rhombohedral barium titanate in R3m, rhombohedral by DFT (PBEsol) (remark: without LO-TO splitting) → highest zone-center phonon frequency 514 cm⁻¹ [expt.: highest zone-centre phonon = 522 cm⁻¹ (single crystal, Raman scattering)]
triclinic Ge2Sb2Te5 (GST) in P-1, triclinic, ordered P-1 structure with 61% unlike-atom pairs by DFT (PBEsol) → volume 29.9 Å³ per atom